| Compound | Space group | System | Functional | Remark | top zone-centre optical mode [cm-1] | lab value |
|---|---|---|---|---|---|---|
| V2CPb | P6_3/mmc | - | HSE06 hybrid DFT | without LO-TO splitting | 698 | - |
| CdInAlSe3Te | P1 | +1.2% uniaxial strain along [100] | r2SCAN meta-GGA | without LO-TO splitting | 354 | - |
| Al7As2Sb5 | R3m | +2% uniaxial strain along [11-20], other dimensions held | HSE06 hybrid DFT | without LO-TO splitting | 364 | - |
| CuAl3As2Se2 | P-4m2 | - | DFT (PBEsol) | without LO-TO splitting | 394 | - |
| InGaS2 | R3m | - | r2SCAN+D3(BJ) | without LO-TO splitting | 340 | - |
| Mg4P2O | I4/mmm | - | DFT (PBEsol) | without LO-TO splitting | 578 | - |
| MgInBr2Cl | P4/mmm | - | r2SCAN meta-GGA | without LO-TO splitting | 320 | - |
| VPt | P4/mmm | - | PBEsol+D3(BJ)-ATM | without LO-TO splitting | 245 | - |
| In3AlS6 | Cm | at 6 GPa | HSE06+D3 | without LO-TO splitting | 567 | - |
| Zn6SeTe5 | R3 | - | r2SCAN meta-GGA | without LO-TO splitting | 193 | - |
| Ta3V2W | Cmmm | on the lattice of Ta3Nb2W | HSE06 hybrid DFT | without LO-TO splitting | 230 | - |
| Sr2CdSe2F2 | P-4m2 | on the lattice of Ba2CdSe2F2 | r2SCAN meta-GGA | without LO-TO splitting | 267 | - |
| SrTaP2O8 | C2/m | - | r2SCAN meta-GGA | without LO-TO splitting | 1202 | - |
| Sr2NbO4 | I4/mmm | - | DFT (PBEsol) | without LO-TO splitting | 636 | - |
| MgIn2HfO6 | R3 | -3% uniaxial strain along [11-20] | HSE06 hybrid DFT | without LO-TO splitting | 685 | - |
| SAt | P-1 | on the lattice of SeAt | DFT-LDA | doubtful: it relaxed to a cell whose proportions differ from the given one's by over 8%; without LO-TO splitting | 425 | - |
| Cu2InBS4 | I-4 | - | r2SCAN meta-GGA | without LO-TO splitting | 583 | - |
| GeAs2Te4 | R-3m | -1.2% biaxial strain in the (0001) plane | DFT-LDA | without LO-TO splitting | 204 | - |
| Ir3PtAl4 | Pmmm | - | r2SCAN meta-GGA | without LO-TO splitting | 344 | - |
| CsMg4PAs2 | P4/mmm | - | PET-MAD-S 1.6+D3(BJ) (machine-learned potential) | without LO-TO splitting | 329 | - |
| ZrSi4C5 | P3m1 | on the lattice of TiSi4C5 | r2SCAN meta-GGA | without LO-TO splitting | 967 | - |
| BaPt3Ag2 | P6/mmm | - | DFT (PBEsol) | without LO-TO splitting | 214 | - |
| GaAlS2Se | Cm | +1% biaxial strain in the (100) plane | rVV10 | without LO-TO splitting | 470 | - |
| Li3TaO4 | C2/m | +2% biaxial strain in the (001) plane, other dimensions held | r2SCAN meta-GGA | without LO-TO splitting | 749 | - |
| A15 Nb3Os | Pm-3n | - | PET-OMAD-S (machine-learned potential) | without LO-TO splitting | 288 | - |
| Bi2O2Se | I4/mmm | - | HISS | without LO-TO splitting | 450 | - |
| Sr2CdAsSb | Cmc2_1 | +1% biaxial strain in the (010) plane | r2SCAN meta-GGA | without LO-TO splitting | 163 | - |
| TiS2 | P42/mnm | - | DFT-LDA | without LO-TO splitting | 422 | - |
| CaZrPt2Sn | I-4m2 | - | HSE06 hybrid DFT | without LO-TO splitting | 216 | - |
| ScLaSi2 | Amm2 | - | PET-OMat-S (machine-learned potential) | without LO-TO splitting | 346 | - |
| MgNb2O6 | P2_1/c | - | DFT (PBEsol) | without LO-TO splitting | 847 | MgNb2O6 (Pbcn): highest zone-centre phonon = 906.8 cm⁻¹ (powder, doped, Raman) |
| V2CN | Amm2 | - | DFT (PBEsol) | without LO-TO splitting | 758 | - |